{"formula": "CdRb₂F₂I₂", "sg": "I4/mmm", "xc": "HSE06", "theoretical minimum direct band gap [eV]": 3.795, "hole effective mass mh* harmonically averaged over directions [m₀]": 1.604, "Hill-averaged shear modulus GH [GPa]": 7.30, "polycrystalline Young's modulus (Hill) [GPa]": 18.27, "c11 [GPa]": 35.03, "c12 [GPa]": 23.80}
{"formula": "Ni3Ag3O4", "sg": "R-3m", "xc": "PET-OMat-S (machine-learned potential)", "lowest q = 0 optical phonon frequency ν_opt (minus sign if imaginary) [1/cm]": 13.10}
{"formula": "La2YGe", "sg": "P4/mmm", "xc": "PET-OMAD-S (machine-learned potential)", "remark": "without LO-TO splitting", "highest Γ-point phonon frequency [1/cm]": 166}
{"formula": "CuS", "sg": "Pmmn", "xc": "LDA", "atomic volume [Å³/atom]": 15, "observed": "CuS (P63/mmc): volume = 17.04 Å³/atom (diffraction)"}
{"formula": "In₂Ga₃P₃Bi₂", "sg": "R3m", "case": "using the In₂Ga₃As₃Bi₂ cell parameters", "xc": "HSE06", "theoretical band gap [eV]": 0.0}
{"formula": "Ni₂CoRuSi₈", "sg": "P4/mmm", "xc": "PBEsol", "compression modulus [GPa]": 171}
{"formula": "M'-type TaGdO₄", "case": "under +3% shear between [010] and [100]", "xc": "r²SCAN", "net magnetic moment μ [μB per atom]": 1.2, "observed": "unstrained TaGdO4 (C2/c): saturation moment per atom = 1.147 μB (powder, saturating magnetisation at 2 K and 9 T)"}
{"formula": "Nb₃Sc₄Se", "sg": "Cmmm", "xc": "rev-vdW-DF2", "near-Fermi-level density of states (DOS, window half-width ≈ 0.2 eV) [states/eV per atom]": 0.984}
{"formula": "HfGeTe", "sg": "P4/nmm", "xc": "HSE06", "remark": "without LO-TO splitting", "highest Γ-point phonon frequency [1/cm]": 215}
{"formula": "Ga₂AgHf", "sg": "P4/mmm", "xc": "LDA", "theoretical band gap [eV]": 0.0}
{"formula": "FeRh2In", "sg": "Fm-3m", "xc": "PBEsol", "net magnetic moment μ [μB per atom]": 1.1}
{"formula": "Cu₄PdSb", "sg": "F-43m", "xc": "HSE06", "ΔHf [eV per atom]": -0.1}
{"formula": "wurtzite ZnO", "sg": "P63mc", "case": "+1.5% shear strain between [1-100] and [11-20]", "xc": "r²SCAN", "E(ε) − E(0) [meV/atom]": 0.336, "shear stress component [GPa]": 0.609}
{"formula": "YAgCa₂", "sg": "P4mm", "xc": "HSE06", "remark": "doubtful: it includes the strain energy of another functional's geometry", "ΔHf [eV per atom]": -0.1}
{"formula": "TiRu2RhAl2", "sg": "Cmmm", "xc": "RPA@r2SCAN", "ΔHf [eV per atom]": -0.8}
{"formula": "ordered NiGa₀.₅Al₀.₅", "sg": "Fm-3m", "xc": "PET-OMat-S (machine-learned potential)", "ΔHf [eV per atom]": -0.5}